Formula & Symmetry & expt. & Functional & Volume per atom [A^3/atom] \\
\hline
GaAgHo & No. 12 & - & r2SCAN & 20.6 \\
ditin trisulfide & No. 164 & Sn2S3 (Pnma): volume = 23.28 Å³/atom (diffraction) & optB86b-vdW & 23.3 \\
CoLa4 & No. 141 & - & r²SCAN+rVV10 & 32.2 \\
InCoHf2 & No. 12 & - & r2SCAN & 19.3 \\
NaPrPb & P63/mmc & - & r2SCAN & 30.1 \\
Al2Ga2Sr & No. 139 & - & r2SCAN & 20.9 \\
Ag2GeTeS2 & No. 9 & - & r²SCAN+rVV10 & 24.5 \\
Ti2LaO5 & No. 59 & - & r2SCAN & 13.5 \\
FeTaAs & No. 62 & - & r2SCAN & 13.9 \\
knebelite (FeMnSiO4) & - & - & r²SCAN+U & 11.3 \\
Cd2Th3C & No. 65 & - & r2SCAN & 25.5 \\
SrCaYBiO6 & P-1 & - & r2SCAN & 14.3 \\